Within PET-OMat-S (machine-learned potential), CoRh (R-3m) is found to have a relative energy E_rel (reference: P-3m1 structure) of 1.77 meV atom⁻¹. trinickel silicide (Pm-3m) (on the lattice of Ni3Ge) was studied in GGA-PBEsol (remark: doubtful), where its density of electronic states g(E) within roughly 0.2 eV on either side of the Fermi level equals 0.511 states/eV per atom. C7Ta6V (Immm) was studied in r²SCAN+rVV10, where its cell volume per atom equals 11 Å^3/atom. VSi (F-43m) was studied in GGA-PBEsol, where its density of electronic states g(E) within roughly 0.2 eV on either side of the Fermi level equals 1.355 states/eV per atom, its mean Fermi speed equals 1.949 10⁵ m/s, its spin polarisation near the Fermi level equals 40.86 % and its maximum site-projected spin moment equals 0.506 μ_B. CsCl-type CoHf was studied in LAK (remark: not the ground state), where its spin polarisation near the Fermi level equals 74.08 %. Within GGA-PBE, a nanosheet of Hf3S8Sn is found to have an electron affinity of 6.4 eV. Within GGA-PBEsol, face-centered cubic thorium (started as I4/mmm) is found to have a cell volume per atom of 30 Å^3/atom. As measured, Th (Fm-3m) has a volume of 32.86 Å³/atom (diffraction). Within PET-OMat-S (machine-learned potential), GeN4Si2 (Pm) (+0.5% uniaxial strain along [010]) is found to have a strain energy of 0.374 meV atom⁻¹ and a stress along the uniaxial loading direction (positive for tension) of 2.115 GPa.